DFT results

Calculations on tetragonal AlGaNa2O4 (I-4) with DFT (r2SCAN) yield an average electron effective mass of 0.40 m_e. Experimentally, Ta2Sr2O7 (Cmc21) has a volume of 13.84 Å³/atom (diffraction). With DFT (r2SCAN), we obtain for monoclinic Ta2Sr2O7 (C2/m) a mean atomic volume of 18 Å³ per atom. Calculations on orthorhombic TiNbC2 (Pmmn) with SG4 yield a theoretical bandgap of 0.0 eV. Calculations on tetragonal TaSbO5 (P4/n) with r2SCAN+D3(BJ) yield a lowest ω_opt(Γ) (< 0 if imaginary) of 62.92 cm⁻¹, a mean high-frequency relative permittivity of 4.371, a long-wavelength index of refraction (isotropic average) of 2.091 and a n_e − n_o of 0.023. Calculations on tetragonal Co6NbHfSc4 (I4/mmm) with SevenNet-0 (machine-learned potential) yield a single-crystal elastic constant C44 of 12.38 GPa, a Hill-averaged Poisson ratio of 0.430, a longitudinal sound velocity v_l (polycrystalline) of 4.576 km s⁻¹, a polycrystalline shear wave velocity of 1.606 km s⁻¹ and a Debye temperature from elastic constants of 219.5 K. With DFT (PBEsol), we obtain for cubic RhCr2 (Fd-3m) a theoretical bandgap of 0.0 eV. Calculations on NaK2Br3 (I4/mmm) with DFT (PBEsol) (remark: without LO-TO splitting) yield a highest Γ-point phonon frequency of 138 cm⁻¹. Calculations on Ag2ScF5 (Immm) (at 6 GPa) with DFT (r2SCAN) yield a theoretical bandgap of 1.9 eV. Calculations on rhombohedral InLiS2 (R3m) with DFT (r2SCAN) yield a ΔH_f of -1.1 eV/atom. With hybrid DFT (HSE06), we obtain for rhombohedral Cr3N2 (R-3m) a theoretical bandgap of 0.0 eV. Calculations on cubic WZnSrBaO6 (F-43m) with DFT-LDA yield a ΔH_f of -3.0 eV/atom. Calculations on monoclinic Sr5Te3SSe (Cm) with rMS-RPBEl yield a ΔH_f of -1.9 eV/atom.